DFT results

- TlOCN (space group Ima2): r2SCAN CBM effective mass 0.58 m0
- TlFeF4 (space group P4/mmm): r2SCAN ρ_calc 5.82 g/cm3, energy relative to competing phases 23 meV/atom, cohesive energy 4.12 eV/atom
- TmRh2P2 (space group P-3m1): r2SCAN ρ_calc 8.70 g/cm3, energy relative to competing phases 30 meV/atom, DOS at EF 0.46 per eV per atom
- HfAsI (space group P3m1): r2SCAN+D4 electron DOS mass 4.33 m0, minimum interband spacing to the next-higher band over near-edge electron states 0.93 eV, effective electron mass mn* in the direction of lowest mass 0.83 m0, maximum directional electron effective mass 2.53 m0, vertical energy gap from the conduction band edge to the next band up 1.35 eV, m*_DOS,h 4.16 m0
- CuGe2P3 (space group Imm2): PBEsol fully quasi-harmonic average linear thermal expansivity at 300 K using the PBEsol functional 6.5 ppm/K, magnitude ratio of negative to positive mode contributions to the CTE at 300 K (PBEsol) 9 % [experiment: CuGe2P3 (phase not stated): linear thermal expansion coefficient 8.21 10⁻⁶/K (300 K)]
- Rb2MgSiO4 (space group I-4): r2SCAN ρ_calc 3.77 g/cm3, energy relative to competing phases -26 meV/atom, cohesive energy 5.05 eV/atom
- rock-salt KBr (space group Fm-3m): optB86b-vdW magnetic moment per atom 0.00 Bohr magnetons per atom
- SnSe2 (space group Pmc21): HSE06+D3 calculated bandgap 1.44 eV [experiment: SnSe2 (phase not stated): band gap 1.0 eV (indirect, bulk)]
- Cs4ZrTe3Se (space group Pnma), gap: HSE06, wavelength: 589, thickness: 500: r2SCAN+rVV10 with independent particles and HSE06's gap spread of the absorption onset energy E_onset between polarisations 0.11 eV, α(589 nm) 0.00 per μm, maximum theoretical power conversion efficiency (PCE) of a solar absorber layer 500 nm thick 3.4 %, independent-particle electronic dielectric constant 4.38, νd 7.5
- CaSnGe4Te6 (space group Cm): rev-vdW-DF2 atomic volume 29.5 A^3/atom
- Hg2UO4 (space group P2/m): r2SCAN+rVV10 ρ_calc 9.81 g/cm3, energy relative to competing phases -10 meV/atom, cohesive energy 4.69 eV/atom
- Li4HfTiN4 (space group P2/m): r2SCAN ρ_calc 5.52 g/cm3, energy relative to competing phases 28 meV/atom, cohesive energy 4.93 eV/atom
- Mg6SbAsN2 (space group P4/mmm): r2SCAN CBM effective mass 0.27 m0
- Pd2AgH (space group P-3m1): PBEsol ΔEf -0.13 eV/atom
- LiAsO3 (space group R3c): HSE06 calculated smallest direct gap 3.63 eV, ρ_calc 5.13 g/cm3 [experiment: LiAsO3 (C2/c): density 3.66 g/cm³ (single crystal, pycnometry)]
- AgVO3 (space group Pmc21): r2SCAN atomic volume 12.8 A^3/atom [experiment: AgVO3 (C2/c): volume 14.08 Å³/atom (diffraction)]
- Ba2Ta2O7 (space group Cmcm): G₀W₀@r2SCAN G0W0-corrected r2SCAN minimum direct band gap 4.93 eV, Eg,dir − Eg (G0W0 on r2SCAN) 0.00 eV
- LuTeI (space group Pmmn): an optimally tuned hybrid (PBE-based) tuned fraction of short-range exact exchange 34.4 %, Wannier spread Ω of the orbital used for tuning 3.18 Å²
- CaYTe2 (space group R-3m): r2SCAN+rVV10 ρ_calc 5.30 g/cm3, cohesive energy 4.62 eV/atom, DOS at EF 0.416 per eV per atom
- Hg2WTe2O8 (space group P-1): HSE06 ε∞ 3.55, minimum optical phonon frequency at q = 0 20 cm^-1, maximum zone-center phonon frequency with LO-TO splitting 987 cm^-1
- CaAgSn (space group Pnma): PBEsol, at 300 K with vibrations finite-temperature volume V at 300 K (DFT-PBEsol, vibrations included) 24.16 A^3/atom
- PbThV2O8 (space group I-4m2): HSE06 calculated bandgap 3.40 eV
- Li2PdCu (space group Immm): r2SCAN magnetic moment per atom 0.00 Bohr magnetons per atom
- CsZn4Sb3 (space group P-43m): r2SCAN ΔEf -0.12 eV/atom
- NaLiSO4 (space group P1): r2SCAN calculated bandgap 6.25 eV
- ZrF4 (space group C2/c): r2SCAN ΔEf -4.04 eV/atom [experiment: formation enthalpy -1911.3 kJ/mol (monoclinic, 298 K)]
- CaCoO3 (space group Imma): r2SCAN highest magnetic moment on any atom 1.94 Bohr magnetons, net magnetization 0.56 T, magnitude of the spin polarisation of the Fermi-level density of states 39 %, ferromagnetic stabilization energy relative to the lowest competing magnetic order 27 meV per magnetic atom
- Bi3O4Cl (space group P4/mmm): r2SCAN+rVV10 atomic volume 17.2 A^3/atom [experiment: Bi3O4Cl (C2/c): volume 18.66 Å³/atom (293 K, diffraction)]
- Na10Ba2O7 (space group P-3m1): r2SCAN+rVV10 ΔEf -1.69 eV/atom
- CaZnSn2O6 (space group R3): r2SCAN ρ_calc 5.90 g/cm3, energy relative to competing phases 44 meV/atom, cohesive energy 4.77 eV/atom
- Cs2Mg(TeO3)2 (space group R-3m): derived from HSE06 and from the Bethe-Salpeter equation (on r2SCAN's bands) spectral position EX of the lowest singlet exciton based on the HSE06 minimum direct gap and the exciton binding energy 3.73 eV
- ScIn4P5S20 (space group C2), without spin polarization: r2SCAN+rVV10 elastic shear modulus 14 GPa, E 35.7 GPa